Simulation summary

orthorhombic Ti-Cu-Al compound Ti₂CuAl (space group Pmmm, no. 47)
functional: EAM (force field)
remark: doubtful: it relaxed to a cell whose proportions differ from the given one's by over 8%
minimum optical phonon frequency ω_min at the Γ point (imaginary modes negative): 55.01 cm⁻¹

HfPtSe2Te2 (space group P3m1)
functional: HSE06+D3(BJ)
calculated smallest direct gap: 1.202 eV

rock-salt ScN (space group Fm-3m), -0.5% biaxial strain in the (001) plane
functional: PBEsol
density of states within about 0.2 eV of the Fermi energy: 0.032 states/eV per atom
strain energy per atom: 0.943 meV atom⁻¹
half-trace of the in-plane stress tensor (compression negative): -2.476 GPa

cubic Rh-Pt-Ag-Al compound RhPtAgAl (space group F-43m, no. 216)
functional: r2SCAN
density ρ: 11.91 g/cc
average distance from each atom to its closest neighbor: 2.696 Å
lattice parameter a: 6.227 Å
mean distance d_avg of the 8 nearest atoms from the Rh site: 2.696 Å

monoclinic In₄Se₅S₃ (space group Cm, no. 8), Cm atomic arrangement with 40% mixed pairs
functional: r2SCAN
remark: doubtful: it includes the strain energy of another functional's geometry
E − E(Cm order, 44% unlike pairs): -4.636 meV atom⁻¹

triclinic Na₂Mo₂O₇ (disodium dimolybdate) (space group P-1, no. 2)
functional: HSE06
calculated energy gap: 4.82 eV

Ni3AgInBi (space group P-6m2)
functional: r2SCAN
density ρ: 10.38 g/cc
average distance from each atom to its closest neighbor: 2.578 Å
lattice parameter a: 4.546 Å
lattice parameter c: 5.436 Å
mean distance d_avg of the 11 nearest atoms from the Ag site: 2.852 Å

trigonal Sc₅Ga₃N₇P (space group P3m1, no. 156)
functional: SevenNet-0 (machine-learned potential)
bulk modulus B: 132 GPa

GaAs5Se6Te3 (space group P3m1)
functional: CAM-B3LYP
calculated energy gap: 2.98 eV

monoclinic Al₅InP₂As₄ (space group Cm, no. 8), at the lattice parameters of InAl₅P₂Sb₄
functional: mBJ
calculated energy gap: 1.31 eV

tetragonal Cr-Sn compound Cr₄Sn (space group I4/m, no. 87)
functional: PBEsol
ΔHf: 0.18 eV atom⁻¹

wurtz-stannite GaCd₂AgS₄, -1.2% [001] uniaxial strain
functional: PBEsol
electron band mass: 0.13 m_0

Cd4PbS5 (space group R3m)
functional: PET-MAD-S 1.6 (machine-learned potential)
remark: without LO-TO splitting
ω_max(Γ): 301 cm⁻¹

GaIn3AlN5 (space group R3m), on the lattice of ScIn3AlN5
functional: r2SCAN
calculated smallest direct gap: 0.337 eV

rhombohedral Sn₅OTe₄ (space group R-3m, no. 166)
functional: MACE-MPA-0 (machine-learned potential)
average volume per atom: 28.8 Å3/atom

tetragonal Ge (germanium) (space group P4₃2₁2, no. 96), (100)-plane biaxial strain: +3%
functional: r2SCAN
median optical transition energy: 2.328 eV
strain energy per atom: 15.86 meV atom⁻¹
half-trace of the in-plane stress tensor (compression negative): 3.997 GPa

La4CuAg5 (space group Amm2)
functional: PET-MAD-S 1.6 (machine-learned potential)
average volume per atom: 25.6 Å3/atom

KTaO3 (space group Pm-3m)
functional: PET-OMat-S (machine-learned potential)
average volume per atom: 13.1 Å3/atom
experiment: volume 12.69 Å³/atom (298 K, diffraction)

orthorhombic Fe-Rh-Pd compound FeRh₆Pd (space group Pmm2, no. 25)
functional: HSE06
remark: not the ground state
density of states within about 0.2 eV of the Fermi energy: 0.471 states/eV per atom
spin polarization near the Fermi level: -27.26 %
largest local magnetic moment (spin contribution): 3.607 μ_B

orthorhombic titanium tungsten molybdenum sulfide (Ti₂WMoS₈) (space group Imm2, no. 44)
functional: rev-vdW-DF2
density of states within about 0.4 eV of the Fermi energy: 0.292 states/eV per atom

C4H8N2O4 (space group C2/m), at 4 GPa
functional: HSE06+D3
calculated energy gap: 4.39 eV

rhombohedral Zn₂Cd₃SSe₄ (space group R3m, no. 160)
functional: LDA
calculated smallest direct gap: 0.378 eV

monoclinic Pb₅SSe₄ (space group C2/m, no. 12), (001)-plane biaxial strain: +2%
functional: HSE06
largest S–ligand distance in the first coordination shell: 3.058 Å
lattice strain Δd/d0 of the (001) planes: -1.369 %

monoclinic Ti₂ZrGeO₈ (space group Cm, no. 8)
functional: GLLB-SC
remark: doubtful
direction-averaged hole mass mh (harmonic mean): 5.836 m_0

orthorhombic CdMgH₄F₈ (space group F222, no. 22)
functional: LDA
remark: doubtful: it includes the strain energy of another functional's geometry
ΔHf: -2.56 eV atom⁻¹

hexagonal tungsten vanadium selenide (W₃VSe₈) (space group P-6m2, no. 187)
functional: BEEF-vdW
density of states within about 0.4 eV of the Fermi energy: 0.172 states/eV per atom
spin polarization near the Fermi level: -22.47 %
largest local magnetic moment (spin contribution): 0.931 μ_B

Pb2SnNbO6 (space group P4/mmm)
functional: r2SCAN
ΔHf: -1.88 eV atom⁻¹

InAlPAs (space group P3m1)
functional: LDA
bulk modulus B: 72 GPa

tetragonal Mo-W compound MoW₇ (space group P4/mmm, no. 123)
functional: LDA
average volume per atom: 15.5 Å3/atom

monoclinic Ga₂In₂GeO₈ (space group C2/m, no. 12)
functional: PBEsol+D3(BJ)
calculated smallest direct gap: 1.548 eV

211 MAX phase vanadium aluminium carbide, (11-20)-plane biaxial strain: -2.4%
functional: r2SCAN
density of states within about 0.2 eV of the Fermi energy: 0.511 states/eV per atom
strain energy per atom: 17.32 meV atom⁻¹
half-trace of the in-plane stress tensor (compression negative): -9.938 GPa

tetragonal scandium hafnium phosphide (ScHfP) (space group P4/nmm, no. 129)
functional: PET-OMAD-S (machine-learned potential)
elastic tensor component C44: 68.05 GPa
Voigt-Reuss-Hill Poisson ratio ν_VRH: 0.284
polycrystalline longitudinal sound velocity: 4.993 km s⁻¹
transverse acoustic velocity vT in polycrystalline form: 2.742 km s⁻¹
Debye temperature from elastic constants: 346.1 K